Calculated properties

Q: What does PBE give for Y2GeSnO7 (Cm, monoclinic) (-2.25% biaxial (010) strain at constant perpendicular cell length)?
A: The mean distance to the nearest neighbour is 1.909 Å, the shortest distance from Ge to its first shell of neighbours is 1.740 Å and the longest distance from Ge to its first shell of neighbours is 1.804 Å.

Experimentally, BP (F-43m) has a smallest direct gap of 4.25 eV (film, photo- and electroreflectance).
Q: What does HSE06@PBE give for BP (P-6m2, hexagonal)?
A: The calculated smallest direct gap is 1.236 eV.

Q: What does SCAN give for Sn7Si5 (P3m1, trigonal) (remark: doubtful: it includes the strain energy of another functional's geometry)?
A: The formation energy is 0.24 eV per atom.

Q: What does PBEsol give for InGa3O6 (Cm, monoclinic) (biaxial ε∥ = +1%, (010) plane)?
A: The mean electron effective mass is 0.21 electron masses.

Q: What does PET-OMAD-S+D3(BJ) (machine-learned potential) give for InGaBN3 (Cm, monoclinic) (remark: without LO-TO splitting)?
A: The highest zone-center phonon frequency is 936 cm⁻¹.

Q: What does MACE-MPA-0 (machine-learned potential) give for AgCu3Ni2Sn2 (R3m, rhombohedral)?
A: The formation energy is 0.05 eV per atom.

Q: What does PET-OMat-S (machine-learned potential) give for Co2NiAl (I4/mmm) (+0.75% shear strain between [100] and [001])?
A: The energy relative to the unstrained cell is 0.249 meV/atom and the shear stress is 0.926 GPa.

Task: estimate the r2SCAN result for a freestanding sheet of Ge2PBr (ε_biax = -2% in plane).
Answer: hole mass (harmonic mean over directions) 0.231 m_e

Q: What does LDA give for Na2MnSnTe4 (Cm, monoclinic) (shear strain of +1.8% between the [010] and [100] directions)?
A: The density of states within about 0.2 eV of the Fermi level is 0.448 states/eV per atom, the spin polarisation near the Fermi level is 31.36 % and the largest spin moment on one atom is 4.135 μB.

Task: estimate the PBEsol result for Pd4GeHf (P-6m2, hexagonal).
Answer: density 11.96 g/cm³, mean distance to the nearest neighbour 2.619 Å, lattice constant a 4.455 Å, lattice constant c 5.466 Å and mean distance from the Hf site to its 11 nearest neighbours 2.784 Å

Q: What does PET-OMat-S (machine-learned potential) give for ZrTi3Ge4Si4 (C2, monoclinic)?
A: The formation energy is -0.47 eV per atom.

Task: estimate the SevenNet-0 (machine-learned potential) result for Sb2Si2O7 (Fd-3m, cubic).
Answer: longitudinal speed of sound in a polycrystal 7.577 km/s, transverse speed of sound in a polycrystal 3.572 km/s and elastic Debye temperature 541.8 K

Q: What does PET-OMat-S (machine-learned potential) give for β-Mo2N (biaxial ε∥ = -1.5%, (001) plane)?
A: The energy relative to the unstrained cell is 9.572 meV/atom and the mean in-plane stress, positive in tension is -8.922 GPa.

Task: estimate the PET-OMat-S (machine-learned potential) result for VFeBi (F-43m) (remark: without LO-TO splitting).
Answer: highest zone-center phonon frequency 236 cm⁻¹

Q: What does CHGNet 0.3.0 (machine-learned potential) give for Cu2GaAlO4 (Pnnm, orthorhombic)?
A: The volume is 10.8 Å³ per atom.

Q: What does MACE-MPA-0 (machine-learned potential) give for KPO3 (R3m, rhombohedral) (at p = 2 GPa)?
A: The elastic constant C44 is 6.33 GPa, the Poisson's ratio (Hill average) is 0.324, the longitudinal speed of sound in a polycrystal is 3.564 km/s, the transverse speed of sound in a polycrystal is 1.818 km/s and the elastic Debye temperature is 233.8 K.